Within EAM (force field), Al2CuNi in #44 ((001) in-plane biaxial strain of +3%) (remark: doubtful: it relaxed to a cell whose proportions differ from the given one's by over 8%) is found to have a mean atomic volume of 14 Å3/atom. HfMgN2 in #156 was studied in PET-OMAD-S+D3(BJ) (machine-learned potential), where its mean atomic volume equals 12 Å3/atom. Within PET-OMat-S (machine-learned potential), GaInSTe in #46 (4.5 GPa) is found to have a mean atomic volume of 24 Å3/atom. Within PET-MAD-S 1.6+D3(BJ) (machine-learned potential), C4F6 in #166 (3 GPa) is found to have a mean atomic volume of 11 Å3/atom. InMnTi2 in #123 (2 GPa) was studied in r²SCAN, where its mean atomic volume equals 16 Å3/atom. Within GAM, Cd2Cu2Ba2O5 in #12 is found to have a mean atomic volume of 17 Å3/atom. SnMn2Ge in #107 ((001) in-plane biaxial strain of +3%) was studied in r²SCAN-L, where its mean atomic volume equals 16 Å3/atom. Within GGA-PBEsol, InNi4Zr in #216 is found to have a mean atomic volume of 13 Å3/atom. Within SevenNet-0+D3(BJ) (machine-learned potential), Si3CO8 in C2 is found to have a mean atomic volume of 14 Å3/atom. Within vdW-DF-C09, CuO2F in #20 ((001) in-plane biaxial strain of -1%) is found to have a mean atomic volume of 10 Å3/atom. Within GGA-PBEsol, C54 titanium digermanide ((010) in-plane biaxial strain of -0.5%) is found to have a mean atomic volume of 15 Å3/atom. Measurements on unstrained TiGe2 (Fddd) find a volume of 15.97 Å³/atom (diffraction). Sn2InNi4Sb in #139 was studied in SOGGA11, where its mean atomic volume equals 19 Å3/atom. Within SevenNet-l3i5 (machine-learned potential), Hg4CaSr3O8 in #6 is found to have a mean atomic volume of 16 Å3/atom. Within GGA-PBEsol, BiIn2Te in #123 is found to have a mean atomic volume of 29 Å3/atom. Within PET-OMAD-S (machine-learned potential), Al3Ag in #59 is found to have a mean atomic volume of 16 Å3/atom. Within PBEsol+D3(BJ), xenon tetrafluoride in #87 (4 GPa) is found to have a mean atomic volume of 13 Å3/atom.